formula & space group & case & functional & remark & volume per atom [A^3/atom] & experimental value \\
\hline
rhombohedral Sr3V2O8 & R-3m & +1.5% biaxial strain in the (10-10) plane & PBEsol & - & 14 & unstrained Sr3V2O8 (R-3m): volume 14.10 Å³/atom (diffraction) \\
stannite Cu2CdSnSe4 & I-42m & - & LDA & - & 23 & volume 24.26 Å³/atom (diffraction) \\
NbPt3 & Pm-3m & +0.5% biaxial strain in the (001) plane & r2SCAN & - & 16 & unstrained NbPt3 (P21/m): volume 15.35 Å³/atom (diffraction) \\
α-WO3 & P4/ncc & - & PBEsol & - & 14 & volume 13.74 Å³/atom (diffraction) \\
MoPtNi2 & I-4m2 & - & r2SCAN+rVV10 & - & 13 & - \\
monoclinic PS2 & C2/m & - & HSE06+D3(BJ) & - & 18 & - \\
A-type Y2O3 & P-3m1 & +2.4% biaxial strain in the (0001) plane & mBEEF & - & 14 & unstrained Y2O3 (Ia-3): volume 14.89 Å³/atom (diffraction) \\
rhombohedral ordered Sn0.4Si0.1Ge0.5 & R3m & - & r2SCAN & - & 27 & - \\
NiAs-type BaO & P63/mmc & started as P63/mmc & PET-OMAD-S (machine-learned potential) & - & 20 & - \\
InGa3PSb3 & Pmm2 & - & OFR2 & - & 27 & - \\
Ni8AgAu & P2/m & - & HSEsol & doubtful: the cell isn't fully relaxed & 12 & - \\
monoclinic Ta3MoW2B6 & C2 & - & r2SCAN & - & 11 & - \\
monoclinic VNi & P2/m & - & r2SCAN & - & 12 & - \\
monoclinic TiZnGa2 & C2/m & - & r2SCAN & - & 15 & - \\
cubic Hf2LiGa & Fm-3m & - & LDA & - & 17 & - \\
AlSb & F-43m & at 1 GPa & PET-OMAD-S (machine-learned potential) & - & 29 & AlSb (F-43m) at ambient pressure: volume 28.86 Å³/atom (diffraction) \\
MgYScNi2 & I-4m2 & - & r2SCAN & - & 19 & - \\
trigonal ordered Mg0.75Zn0.25O & P3m1 & +0.75% biaxial strain in the (0001) plane & LDA & - & 12 & - \\
rhombohedral Rh2PtCuAl4 & R-3m & - & HSE06 & - & 13 & - \\
tetragonal YAu2Ge2 & I4/mmm & at 3 GPa & TM & - & 19 & - \\
tetragonal ordered Mg0.5Zn0.5O & P-4m2 & - & LDA & - & 11 & - \\
cubic double perovskite Sr2MnWO6 & - & - & HSE06 & - & 13 & Sr2MnWO6 (P21/c): volume 12.92 Å³/atom (diffraction) \\
rhombohedral Ba2CaZn3O3S3 & R3 & - & MACE-MPA-0 (machine-learned potential) & - & 21 & - \\
MgCd2Sc6Zn3 & Cmmm & - & HSE06 & - & 21 & - \\
hexagonal ThTlInF6 & P-6 & +3% biaxial strain in the (0001) plane & PET-OMat-S (machine-learned potential) & - & 19 & - \\
triclinic AuCuInGaTeSe3 & P1 & - & PBEsol & - & 25 & - \\
trigonal RbScTe2 & P-3m1 & - & LDA & - & 32 & - \\
tetragonal Rb2MnBr4 & I4/mmm & - & PBEsol & not the ground state & 33 & - \\
monoclinic PbCdSn2Se4 & C2/m & -1.5% biaxial strain in the (010) plane & PET-OMat-S (machine-learned potential) & - & 27 & - \\
tetragonal PtPd3Mn4 & I4/mmm & -3.6% uniaxial strain along [100] & PBEsol & - & 14 & - \\
hexagonal Nb3GaC2 & P63/mmc & - & rVV10 & - & 14 & - \\
RbBaAs & P63/mmc & - & r2SCAN & - & 35 & - \\